| crystal | symmetry | system | method | remark | result | observed |
|---|---|---|---|---|---|---|
| Ag5Ti | P-62m | - | HSE06 hybrid DFT | - | volume 17 Å³/atom | - |
| HfFeGa5 | P4/mmm | -3.6% uniaxial strain along [100], other dimensions held | AM05 | - | density of states within about 0.2 eV of the Fermi level 0.348 states/eV per atom | - |
| ScInAlGaN4 | Cm | - | DFT (PBEsol) | - | formation energy -0.7 eV/atom | - |
| CaGeN | P4/nmm | +3% uniaxial strain along [001], other dimensions held | HISS | - | density of states within about 0.2 eV of the Fermi level 0.140 states/eV per atom; energy relative to the unstrained cell 11.83 meV/atom; uniaxial stress, positive in tension 7.608 GPa | - |
| GaLi2Rh | P4/mmm | - | PET-MAD-S 1.6 (machine-learned potential) | - | lowest optical phonon at the zone centre (negative if imaginary) 154.5 cm⁻¹ | - |
| Al2PAs | P-4m2 | +2.4% [001] uniaxial strain | r²SCANh | - | calculated smallest direct gap 2.350 eV | - |
| β-cristobalite-type GeO2 | I-42d | - | GLLB-SC | - | calculated band gap 6.9 eV | GeO2 (amorphous): optical gap 5.6 eV (absorption edge, fused glass) |
| SnTi2CaSrO8 | Cm | - | DFT (PBEsol) | - | formation energy -2.8 eV/atom | - |
| InCu2BSe4 | I-4 | - | SevenNet-l3i5+D3(BJ) (machine-learned potential) | without LO-TO splitting | highest zone-center phonon 555 cm-1 | - |
| Sn4SiS4Se6 | P3m1 | - | optB88-vdW | - | volume 25 Å³/atom | - |
| Ga2In2S3Se | P3m1 | under an applied pressure of 1.5 GPa | r²SCAN+D3(BJ) | - | calculated band gap 1.4 eV | - |
| Cd4STeSe2 | Pc | - | Stillinger-Weber (force field) | - | bulk modulus 52 GPa | - |
| alpha-Co | P63/mmc | - | HSE06 hybrid DFT | doubtful: it relaxed to a cell whose proportions differ from the given one's by over 8% | calculated band gap 0.0 eV | band gap 0 eV (a metal, no gap) |
| VAl | R-3m | - | DFT-LDA | - | density of states within about 0.2 eV of the Fermi level 1.010 states/eV per atom; mean Fermi velocity 3.074 10⁵ m/s | - |
| OsAgCsO4 | I-4 | - | DD-RSH-CAM | - | calculated band gap 3.7 eV | - |
| ilmenite TiNiO3 | R-3 | -0.5% [0001] uniaxial strain | SevenNet-l3i5 (machine-learned potential) | not the ground state; without LO-TO splitting | highest zone-center phonon 661 cm-1 | unstrained TiNiO3 (R-3): highest zone-centre phonon 705 cm⁻¹ (powder, Raman spectroscopy) |
| TaHfInC | P-6m2 | - | HSE06 hybrid DFT | - | volume 16 Å³/atom | - |
| Cu2ThK2S4 | C2/m | under an applied pressure of 3 GPa | r2SCAN meta-GGA | without LO-TO splitting | highest zone-center phonon 325 cm-1 | - |
| ZnMgTe2 | I-42d | - | PET-OMAD-S (machine-learned potential) | - | lowest optical phonon at the zone centre (negative if imaginary) 50.48 cm⁻¹ | - |
| CoLaO3 | Imma | in the unit cell of LaAlO3 | HISS | doubtful | calculated smallest direct gap 3.685 eV | unstrained CoLaO3 (perovskite, R-3c): band gap 0.5 eV (low-spin state, t2g to eg gap) |
| CoTeI | Pmmn | +0.8% [100] uniaxial strain | DFT-LDA | - | lowest optical phonon at the zone centre (negative if imaginary) 55.93 cm⁻¹ | - |
| Al2FeMn | P4/mmm | - | HSE06 hybrid DFT | doubtful: it relaxed to a cell whose proportions differ from the given one's by over 8% | elastic constant C44 71.62 GPa; largest spin moment on one atom 4.159 μB | - |
| B1 CdSe | - | +2% biaxial strain parallel to (001) | optB86b-vdW | - | volume 24 Å³/atom | unstrained CdSe (P63mc): volume 28.05 Å³/atom (diffraction) |
| Mn3BeSe4 | Cm | - | DFT (PBEsol) | - | electron effective mass 2.12 m_e | - |
| Ba2AlTaO6 | P4/mmm | - | SevenNet-0 (machine-learned potential) | - | lowest optical phonon at the zone centre (negative if imaginary) 91.94 cm⁻¹ | - |
| BSi2As | I-42d | -0.5% biaxial strain parallel to (100) | Hartree-Fock | - | energy relative to the unstrained cell 0.711 meV/atom; mean in-plane stress, positive in tension -1.368 GPa | - |
| CdMgO2 | R3m | - | MACE-MPA-0 (machine-learned potential) | - | shear modulus (Hill average) 31.37 GPa; Young's modulus (Hill average) 84.85 GPa; elastic constant C11 142.3 GPa; elastic constant C12 64.34 GPa; elastic constant C13 65.16 GPa; elastic constant C33 197.7 GPa | - |
| Al2Cu3Ti | P4/mmm | - | PET-OMat-S (machine-learned potential) | - | lowest optical phonon at the zone centre (negative if imaginary) 113.4 cm⁻¹ | - |
| PtAg | R-3m | on the lattice of PtPd | HSE06 hybrid DFT | - | density of states within about 0.2 eV of the Fermi level 0.292 states/eV per atom; mean Fermi velocity 11.07 10⁵ m/s | - |
| Ni2HfAs2 | P-3m1 | - | r²SCAN+rVV10 | - | volume 16 Å³/atom | - |
| Pb2RuCaO6 | R-3 | - | r2SCAN meta-GGA | - | lowest optical phonon at the zone centre (negative if imaginary) 68.43 cm⁻¹ | - |
| YRhPtPd | Pmmm | - | DFT-LDA | - | density of states within about 0.2 eV of the Fermi level 1.031 states/eV per atom; mean Fermi velocity 3.487 10⁵ m/s | - |